Simulation summary

Compound; Symmetry; System; Method; Calculated band gap [eV]; lab value
In2AsAlN4; Pm; -; HSE06@PBE; 1.03; -
Ge3NbSe8; Pm-3m, no. 221; under 4.5 GPa; DFT (PBEsol); 0.00; -
Bi2S3; -; sheet; HSE06@PBE; 1.70; -
InGaN2; P3m1; -; DFT (PBEsol); 0.30; In0.5Ga0.5N (alloy, wurtzite, P63mc): band gap 1.75 eV (film, 295 K, optical absorption)